Crystal; Space group; Case; Method; Remark; Volume [Å³ per atom]; experiment
Ir₂Ag₃; #166; -; r²SCAN; -; 15.7; -
Nb4W; I4/m; +1.5% biaxial strain in the (001) plane; r²SCAN; -; 17.7; -
HfWTi₂Si₄; #6; -; PBEsol; -; 14.8; -
SnSi₄C₃Ge₂; #8; -; PBEsol; -; 14.8; -
AlBN2; Pmn21; -; vdW-DF3-opt1; -; 8.1; -
Ga₃AlAs₃Sb; #160; -; PET-MAD-S 1.6 (machine-learned potential); -; 24.3; -
Pb₂CdSnS₄; #160; -; PBE0+SOC; -; 24.7; -
CaRu₂P₂; #139; -; PBEsol; -; 15.6; -
Sc₂SbS; #166; -; SOGGA; -; 20.3; -
Hf₂ZrSeTe₅; #156; P = 2 GPa; r2SCAN+D3(BJ); -; 28.0; -
MnPtNi₄; #65; -1.5% [100] uniaxial strain; r²SCAN; -; 11.9; -
La₃CuSnSe₇; #173; biaxially strained by -1.2% in the (0001) plane; PBEsol; -; 25.1; -
Cd₃Se₂Te; #119; -; Stillinger-Weber (force field); -; 29.7; -
Ag₂TiSTe₂; #36; -; LDA; doubtful: a reported test of magnetic order or of stability may not show what is said of it; 22.1; -
K₂AcAlSe₄; #10; -; PBEsol; -; 28.9; -
Zn3PI3; Pm; -; PBEsol; -; 28.9; -
Hf₂Pd₂LiAg; #38; -; LDA; -; 16.3; -
Ir8CoRu; P4/m; -; r²SCAN; -; 13.8; -
MgZnSe2; P-4m2; at 1 GPa; PBEsol; -; 23.8; -
NaVCl6; R-3; -; PBEsol; doubtful: two programs disagree under PBEsol; 25.9; -
Au3Zn; Cmmm; -; r2SCAN+D3(BJ)-ATM+SOC; doubtful: it relaxed to a cell whose proportions differ from the given one's by over 8%; 16.5; Au3Zn (Cmce): volume 16.26 Å³/atom (diffraction)
tetragonal copper cadmium germanium selenide; -; -; r²SCAN; -; 23.1; -
SrRuRhP2; I-4m2; -; SevenNet-l3i5 (machine-learned potential); -; 18.7; -
Au₂CuAl; #65; -; PBEsol; doubtful: it relaxed to a cell whose proportions differ from the given one's by over 8%; 15.0; -
Ga₃AlP₃Sb; #38; -; GFN1-xTB (tight binding); -; 23.4; -
NdNiSi₃; #107; -; HSE06; -; 16.3; -
TiV₂C₂; #12; -; vdW-DF-cx; -; 10.9; -
BeGeN2; I-42d; +1.6% biaxial strain in the (100) plane; PET-MAD-S 1.6 (machine-learned potential); -; 9.3; -
W₂IrRu; #65; -; PBEsol; -; 14.7; -
ZnCdO2; I-42d; at 12 GPa; PBEsol; -; 11.6; -
MgYPt2; Fm-3m; -; PBEsol; -; 18.3; -
Mg₃BeN₂O; #123; -; PBEsol; -; 10.3; -